1. Y$_{2}$RhSi [Amm2]: vdW-DF3-opt2 volume per atom 21.5 Å³/atom
2. Ta$_{2}$RuAl$_{3}$ [P6$_{3}$/mmc]: GGA-PBEsol lowest ω$_{opt}$(Γ) (< 0 if imaginary) 86.65 cm^-1, basal-plane resistivity due to electron-phonon scattering at 300 K 56.57 μΩ-cm, phonon-limited resistivity along the c axis at 300 K 42.04 μΩ-cm, λ$_{ep}$ 0.485, electronic mean free path at T = 300 K 3.184 nm
3. Al3BSb4 [Amm2]: HSE12s calculated electronic band gap 0.34 eV
4. PbMg$_{2}$H$_{6}$ [P4/mmm]: PET-OMAD-S (machine-learned potential) lowest ω$_{opt}$(Γ) (< 0 if imaginary) -131.1 cm^-1
5. In$_{3}$BSbAs$_{3}$ [Amm2]: DFT-LDA lowest ω$_{opt}$(Γ) (< 0 if imaginary) 34.60 cm^-1
6. CaRhZn$_{2}$ [R3m]: GGA-PBEsol ρ(300 K) 27.7 μΩ-cm
7. YLu$_{3}$Ag$_{2}$O$_{4}$ [Amm2]: MACE-MPA-0 (machine-learned potential) formation enthalpy -2.53 eV atom⁻¹
8. RbCdP [P4/nmm]: GGA-PBEsol formation enthalpy -0.34 eV atom⁻¹
9. Hf$_{2}$Ge [I4/mcm]: GGA-PBEsol basal-plane resistivity due to electron-phonon scattering at 300 K 34.05 μΩ-cm, phonon-limited resistivity along the c axis at 300 K 12.73 μΩ-cm, electronic mean free path at T = 300 K 9.051 nm [measured: resistivity 40 μΩ cm (polycrystal, 293 K, four-probe)]
10. CaGaAsO [P6$_{3}$mc]: MS-PBEl formation enthalpy -1.61 eV atom⁻¹
11. AlN [F-43m], at 8 GPa: r²SCAN lattice parameter a 4.316 angstrom, ρ 3.386 g/cm3, average nearest-neighbour interatomic distance 1.869 angstrom, shortest N–X distance (X in the first shell) 1.869 angstrom, distance from nitrogen to the furthest atom in its first coordination sphere 1.869 angstrom, ΔV/V$_{0}$ -3.459 % [measured: AlN (wurtzite, P63mc) at ambient pressure: density 3.26 g/cm³ (300 K); AlN (zincblende, F-43m) at ambient pressure: a = 4.38 Å (metastable polytype)]
12. ZnGaNO [Pmc2$_{1}$]: revPBE0 calculated smallest direct gap 3.376 eV
13. Ti$_{3}$Cu [P4/mmm]: MACE-MPA-0 (machine-learned potential) lowest ω$_{opt}$(Γ) (< 0 if imaginary) 130.2 cm^-1
14. AuGa$_{2}$AlSb$_{4}$ [C2/m]: HSE volume per atom 23.9 Å³/atom
15. Ca$_{3}$Pt$_{4}$Zn [I4/mmm]: optPBE-vdW volume per atom 19.5 Å³/atom
16. beta-vanadia, uniaxial [100] strain of -1.2%: rVV10 volume per atom 11.6 Å³/atom [measured: unstrained V2O5 (Pmmn): volume 12.80 Å³/atom (292 K, diffraction)]
17. RuPt [P4/mmm]: MS-PBEl volume per atom 14.1 Å³/atom
18. ordered YCoSi$_{0.75}$Ge$_{0.25}$ [I4mm]: r²SCAN volume per atom 17.6 Å³/atom
19. InAl5N4Sb2 [R3]: GGA-PBEsol bulk modulus 85 GPa
20. BaTi$_{2}$N$_{3}$ [Immm]: GGA-PBEsol bulk modulus 175 GPa
21. TiSi [Cmcm]: r2SCAN+D3(BJ)+SOC volume per atom 14.5 Å³/atom
22. ZrC (zirconium monocarbide) [P6/mmm], at the lattice parameters of ZrO: GGA-PBEsol calculated electronic band gap 0.00 eV
23. Ta$_{2}$NbRuN$_{4}$ [Pmm2]: GGA-PBEsol (remark: without LO-TO splitting) maximum zone-center phonon frequency (no LO-TO splitting) 630 cm^-1
24. Ag3VS2Te2 [Cmm2]: GGA-PBEsol (remark: without LO-TO splitting) maximum zone-center phonon frequency (no LO-TO splitting) 403 cm^-1